DFT results

Al2MnFe in P4/mmm was studied in r²SCAN (remark: doubtful: it relaxed to a cell whose proportions differ from the given one's by over 8%), where its atomic volume equals 13.3 Å³ per atom.

Within r²SCAN+rVV10, C3H20N4Se10 in Fmm2 is found to have an atomic volume of 15.3 Å³ per atom.

Within GGA-PBEsol, CaMg5As4 in P-3m1 (-1% biaxial strain in the (0001) plane) is found to have an atomic volume of 21.7 Å³ per atom.

SnGaIrCa in Cmc21 was studied in HSE, where its atomic volume equals 20.7 Å³ per atom.

Within r²SCAN, SnCd4Ca5 in P4/mmm is found to have an atomic volume of 27.8 Å³ per atom.

CdRh3La2 in R-3m was studied in PET-MAD-S 1.6 (machine-learned potential), where its atomic volume equals 20.1 Å³ per atom.

Ag2USi2 in P4/nmm was studied in r²SCAN, where its atomic volume equals 19.1 Å³ per atom.

In the lab, unstrained TiKCs2F6 (Fm-3m) shows a volume of 18.93 Å³/atom (diffraction). Within r²SCAN, TiKCs2F6 in Fm-3m (-2.25% biaxial strain in the (111) plane) is found to have an atomic volume of 18.4 Å³ per atom.

Within GGA-PBEsol, FeLaSe3 in Pnma (spins alternating (001) planes) is found to have an atomic volume of 21.9 Å³ per atom.

Within MACE-MPA-0 (machine-learned potential), Ni3Pt3GeSi2 in I-4m2 is found to have an atomic volume of 14.6 Å³ per atom.

ZnAu5Ag4 in P2/m (+0.5% uniaxial strain along [100]) was studied in r²SCAN, where its atomic volume equals 17.1 Å³ per atom.

Within PET-MAD-S 1.6 (machine-learned potential), AlGaP2 in P3m1 (-2% biaxial strain in the (0001) plane) is found to have an atomic volume of 19.8 Å³ per atom.

CClF3 in Cmc21 (at 6 GPa) was studied in HSE06+D3, where its atomic volume equals 12.3 Å³ per atom.

Within CHGNet 0.3.0 (machine-learned potential), PtFeBaP2 in F222 (-4.5% uniaxial strain along [110]) is found to have an atomic volume of 19.9 Å³ per atom.

SnSc2ZnN4 in Pm was studied in PET-OMAD-S (machine-learned potential), where its atomic volume equals 13.8 Å³ per atom.

Bi3Cd4Rb in P4/mmm was studied in TPSS, where its atomic volume equals 33.4 Å³ per atom.

Sc4P3S in Cmmm (+1.6% biaxial strain in the (100) plane) was studied in r²SCAN, where its atomic volume equals 18.9 Å³ per atom.

Within r²SCAN, Ca2H3Br in P-3m1 (+0.8% uniaxial strain along [0001]) is found to have an atomic volume of 15.1 Å³ per atom.

Within GGA-PBEsol, Ga2Te3 in I41md is found to have an atomic volume of 34.4 Å³ per atom.

Zn3HgSe4 in I-42m was studied in LDA, where its atomic volume equals 23.0 Å³ per atom.

Within rev-vdW-DF2, MnTiTe4 in C2/m (-0.8% biaxial strain in the (100) plane) is found to have an atomic volume of 25.8 Å³ per atom.

NaKPH in P3m1 was studied in PET-OMat-S (machine-learned potential), where its atomic volume equals 23.7 Å³ per atom.

GaCo5C2 in Immm (+0.5% biaxial strain in the (001) plane) was studied in r²SCAN (remark: doubtful: it relaxed to a cell whose proportions differ from the given one's by over 8%), where its atomic volume equals 9.6 Å³ per atom.

Ag3Ni4Co in P4mm (+1.5% biaxial strain in the (100) plane) was studied in MACE-MPA-0 (machine-learned potential), where its atomic volume equals 13.8 Å³ per atom.